Calculated properties

L12 Pt₃Co, +0.75% uniaxial strain along [110]; r2SCAN meta-GGA; magnetization M: 0.8 μB per atom [experiment: unstrained Co0.25Pt0.75 (Pm-3m): saturation moment per atom 0.61 μB]
tetragonal Ni₂PtMnW₂ [P4mm], +1.6% biaxial strain in the (100) plane, other dimensions held; SOGGA; magnetization M: 0.0 μB per atom
orthorhombic Zr₂Co₂Hf₃Si₅ [Pmm2], on the lattice of Hf3Co2Pt2Si5; DFT (PBEsol); magnetization M: 0.1 μB per atom
rhombohedral SnFe₆Si [R-3m]; BEEF-vdW; magnetization M: 1.4 μB per atom
Mn2PtIn [F-43m]; SOGGA; magnetization M: 0.1 μB per atom [experiment: Mn2PtIn (inverse tetragonal Heusler, I-4m2): saturation moment per atom 0.4 μB (1.8 K, magnetometry)]
tetragonal LiAuMn [I4mm]; rSCAN; magnetization M: 1.4 μB per atom
hexagonal SnMn₃ [P6₃/mmc]; r2SCAN meta-GGA; magnetization M: 2.8 μB per atom
hexagonal Bi₂Mn₆P [P-62m], spins ferromagnetic; DFT (PBEsol); magnetization M: 1.7 μB per atom
monoclinic MnCu₂F₆ [C2/m]; PBEsol+SOC; magnetization M: 0.3 μB per atom
orthorhombic Al₂CoPd₆ [Fmmm], +2% biaxial strain in the (001) plane; r2SCAN meta-GGA (remark: doubtful: the cells may be in different spin or electronic states, so their differences needn't come from the stated change); magnetization M: 0.2 μB per atom
rhombohedral NiPtF₂ [R-3m]; rev-vdW-DF2; magnetization M: 0.5 μB per atom
perovskite FeSrO₃, +2% biaxial strain in the (111) plane; r2SCAN meta-GGA; magnetization M: 0.8 μB per atom [experiment: unstrained FeSrO3 (Pm-3m): saturation moment per atom 0.7 μB (in a saturating field, 4 K, pulsed-field magnetization along [111])]